Computed values

## Be2PN3 in Cmc2_1, orthorhombic, at 10 GPa
r2SCAN+D4 results
static dielectric constant: 8

## GaAlN2 in Cm
r2SCAN results
static dielectric constant: 9

## Sr4N2BrI in R-3m, rhombohedral
r2SCAN results
static dielectric constant: 14

## InGa3P4 in P3m1, trigonal, -1.2% biaxial strain in the (10-10) plane
r2SCAN results
remark: doubtful
static dielectric constant: 11

## chalcopyrite silver aluminum disulfide in I-42d, tetragonal, +2% uniaxial strain along [001], other dimensions held
PBEsol results
static dielectric constant: 8

## SrCa2P2 in P-3m1, trigonal
PBEsol results
static dielectric constant: 15

## Ca2H2BrI in P4mm, tetragonal
r2SCAN results
static dielectric constant: 8

## Sr3Ca3SnS8 in R-3m, rhombohedral, -1.5% uniaxial strain along [11-20]
PBEsol results
remark: doubtful
static dielectric constant: 11

## Al2PSb in Pmc21, +2.4% uniaxial strain along [001]
r2SCAN results
remark: doubtful
static dielectric constant: 11

## ZnScAlSe3Te in P1, triclinic, on the lattice of ZnGaAlSe3Te
PBEsol results
static dielectric constant: 11

## calcium dioxide in C2/c, monoclinic, +1% uniaxial strain along [010]
r2SCAN+D4 results
static dielectric constant: 9

## monocalcium gallate in Fd-3m, cubic
PBEsol results
static dielectric constant: 12
experiment: CaGa2O4 (phase not stated): static permittivity = 10.6 (ceramic, microwave frequency, sintered at 1275 C)

## HfTi2SnC4 in P3m1, trigonal
PBEsol results
remark: doubtful
static dielectric constant: 30

## AgInSnO4 in I-4
r2SCAN results
remark: doubtful
static dielectric constant: 9

## ZnTaVO6 in P1, +2% biaxial strain in the (001) plane
PBEsol results
static dielectric constant: 15

## Zn4SSe3 in I-42m, -1% uniaxial strain along [001]
PBEsol results
static dielectric constant: 10

## BiSb5WO12 in P1
PBEsol results
static dielectric constant: 28

## K3ClBr2 in P-3m1, trigonal, at 1 GPa
r2SCAN results
static dielectric constant: 4

## CaAl2Te4 in P4/nbm, tetragonal, +1% biaxial strain in the (001) plane
PBEsol results
remark: doubtful
static dielectric constant: 14

## CsMgCuSe2 in Cmme, orthorhombic
PBEsol results
static dielectric constant: 9

## tetragonal AGS, -1.5% uniaxial strain along [001]
PBEsol results
remark: doubtful
static dielectric constant: 10
experiment: unstrained AgGaS2 (I-42d): static permittivity = 8.41 (average over crystal directions)

## CuY3N2S2 in P-4m2, tetragonal
PBEsol results
remark: doubtful
static dielectric constant: 13

## KHCl2 in R-3m
PBEsol results
static dielectric constant: 7

## Na2H2S in C2/c
PBEsol results
static dielectric constant: 8

## ScHOSe in P2_1/m, monoclinic, on the lattice of YHOSe
PBEsol results
static dielectric constant: 26

## BaTaBiO6 in P312, trigonal
PBEsol results
static dielectric constant: 16

## hafnium(IV) selenide in P2_1/c, monoclinic
r2SCAN results
remark: doubtful
static dielectric constant: 22
experiment: HfSe2 (CdI2 type, P-3m1): static permittivity = 38.2 (in the basal plane, 298 K, from oscillator fit to reflectance, infrared reflectance)

## Na2LiInBr6 in R3, rhombohedral
PBEsol results
static dielectric constant: 7

## NaAlSnTeSe3 in P1, triclinic, at 4 GPa
r2SCAN results
static dielectric constant: 9

## LuGaCO in R-3m, rhombohedral
PBEsol results
static dielectric constant: 21

## CdIn2SiAs2P2 in Fmm2, orthorhombic
PBEsol results
remark: doubtful
static dielectric constant: 16

## cesium hydrogen sulfide in R3m, rhombohedral
r2SCAN results
static dielectric constant: 6